Crystal & Symmetry & Case & Method & Remark & Result & measured \\
\hline
skutterudite Ru4LaP12 & - & - & DFT (r2SCAN) & doubtful & density of states within about 0.4 eV of the Fermi level 0.165 states/eV per atom & - \\
tetragonal AgAu2N (silver gold nitride) & P4/mmm & -1% biaxial strain parallel to (001) & DFT-PBE & doubtful: it includes the strain energy of another functional's geometry & energy relative to the unstrained cell 14.28 meV/atom & - \\
Ti3Ni3Al2 & Pm & -1% biaxial strain in the (001) plane & DFT-PBEsol & - & density of states within about 0.2 eV of the Fermi level 0.863 states/eV per atom; energy relative to the unstrained cell 1.432 meV/atom; mean in-plane stress, positive in tension -1.696 GPa & - \\
BAs & P-6m2 & - & rev-vdW-DF2 & - & shear modulus (Hill average) 38.77 GPa; Young's modulus (Hill average) 95.78 GPa; elastic constant C11 335.5 GPa; elastic constant C12 97.77 GPa; elastic constant C13 -0.17 GPa & BAs (cubic, F-43m): Young's modulus 388 GPa (single crystal); BAs (zinc blende, F-43m): shear modulus 128 GPa (single crystal, from measured elastic constants) \\
trigonal Mg2SbCl & P3m1 & - & DFT (r2SCAN) & doubtful & hole mass (harmonic mean over directions) 0.295 m_e & - \\
cubic iron platinum & Pm-3m & - & DFT-PBE & not the ground state & net magnetic moment 1.7 μB/atom & FePt (P4/mmm): saturation moment per atom 1.7 μB (magnetization) \\
orthorhombic carborundum & Pmm2 & - & DFT (r2SCAN) & - & lattice constant a 2.896 Å; lattice constant b 6.732 Å; lattice constant c 4.360 Å; density 3.133 g/cm³; mean distance to the nearest neighbour 1.822 Å; shortest distance from C to its first shell of neighbours 1.598 Å & SiC (phase not stated): density 3.21 g/cm³ (platelets) \\
trigonal NbVN2 (niobium vanadium nitride) & P3m1 & +1% axial strain in the [1-100] direction & vdW-DF-cx & - & calculated band gap 0.0 eV & - \\
rhombohedral Ti7NbC4 (titanium niobium carbide) & R3m & +2.4% biaxial strain parallel to (10-10) & DFT-PBE & - & volume 14 Å³/atom & - \\
gamma-TiAl & P4/mmm & - & WC & - & volume 16 Å³/atom & - \\
cubic germanium monoselenide & F-43m & - & DFT (r2SCAN) & doubtful: it includes the strain energy of another functional's geometry & formation energy 0.1 eV/atom & GeSe (Pnma): formation enthalpy -50.3 kJ/mol (298.15 K, fluorine combustion calorimetry) \\
VTaMoC3 & P3m1 & - & DFT-PBEsol & - & density of states at the Fermi level 0.517 states/eV per atom & - \\